Calculated properties

Q: What does r²SCAN+rVV10 give for α-LiN<sub>3</sub>?
A: The atomic volume is 10 Å3/atom.

Q: What does PET-MAD-S 1.6 (machine-learned potential) give for ZnCd<sub>4</sub>Se<sub>2</sub>S<sub>3</sub> (space group C2)?
A: The atomic volume is 25 Å3/atom.

Q: What does PET-MAD-S 1.6 (machine-learned potential) give for Sr<sub>3</sub>YPd<sub>4</sub> (space group Cm)?
A: The atomic volume is 26 Å3/atom.

Task: estimate the LAK result for KAg<sub>3</sub>ZrSe<sub>4</sub> (space group P-43m).
Answer: atomic volume 32 Å3/atom

Q: What does PET-OMat-S (machine-learned potential) give for RuAsSe (space group P2<sub>1</sub>/c)?
A: The atomic volume is 18 Å3/atom.

Q: What does PBEsol give for TiMo<sub>3</sub> (space group Immm)?
A: The atomic volume is 15 Å3/atom.

Q: What does r2SCAN give for BaSb (space group P-1)?
A: The atomic volume is 40 Å3/atom.

Task: estimate the PBEsol result for Bi8O8TeS3 (space group C2/m).
Answer: atomic volume 18 Å3/atom

In the lab, Au3Cu (Pm-3m) shows a volume of 15.58 Å³/atom (diffraction).
Q: What does SG4 give for L12-ordered Au<sub>3</sub>Cu?
A: The atomic volume is 16 Å3/atom.

As measured, Al2O3 (C2/m) has a volume of 9.37 Å³/atom (diffraction).
Task: estimate the r2SCAN result for theta-Al<sub>2</sub>O<sub>3</sub>.
Answer: atomic volume 9 Å3/atom

Task: estimate the r2SCAN result for Ti<sub>3</sub>NbRu<sub>4</sub> (space group P4/mmm).
Answer: atomic volume 15 Å3/atom

Q: What does PBEsol give for LaAg<sub>2</sub>AlIn (space group P4/mmm)?
A: The atomic volume is 22 Å3/atom.

Q: What does r2SCAN give for ZrMoGe (space group Pnma)?
A: The atomic volume is 17 Å3/atom.

Task: estimate the PET-OMat-S (machine-learned potential) result for CoAl<sub>2</sub> (space group Fm-3m).
Answer: atomic volume 15 Å3/atom

Q: What does PET-OMAD-S (machine-learned potential) give for ZrPb (space group Pnma)?
A: The atomic volume is 24 Å3/atom.

Task: estimate the PET-OMAD-S (machine-learned potential) result for TaSi (space group Pnma).
Answer: atomic volume 15 Å3/atom

Task: estimate the PBEsol result for Ca<sub>2</sub>CuAu (space group Cmmm).
Answer: atomic volume 22 Å3/atom

Experiment gives CrN (Fm-3m) a volume of 8.92 Å³/atom (diffraction).
Q: What does r2SCAN give for rock-salt CrN (space group Fm-3m) (remark: not the ground state; doubtful)?
A: The atomic volume is 9 Å3/atom.

Task: estimate the PBEsol result for In<sub>2</sub>GaAlAs<sub>4</sub> (space group Amm2).
Answer: atomic volume 25 Å3/atom

Q: What does r2SCAN give for Pb4CdS2Te3 (space group Cm)?
A: The atomic volume is 31 Å3/atom.

Task: estimate the optB88-vdW result for LaLuO3 (space group P-6m2).
Answer: atomic volume 20 Å3/atom

Task: estimate the LDA result for InNiSb (space group F-43m).
Answer: atomic volume 19 Å3/atom

Task: estimate the mBEEF result for Nb<sub>2</sub>TaV<sub>2</sub>Al (space group C2/m).
Answer: atomic volume 16 Å3/atom

As measured, InGaO3 (P63/mmc) has a volume of 11.42 Å³/atom (diffraction).
Task: estimate the PBEsol result for InGaO<sub>3</sub> II.
Answer: atomic volume 12 Å3/atom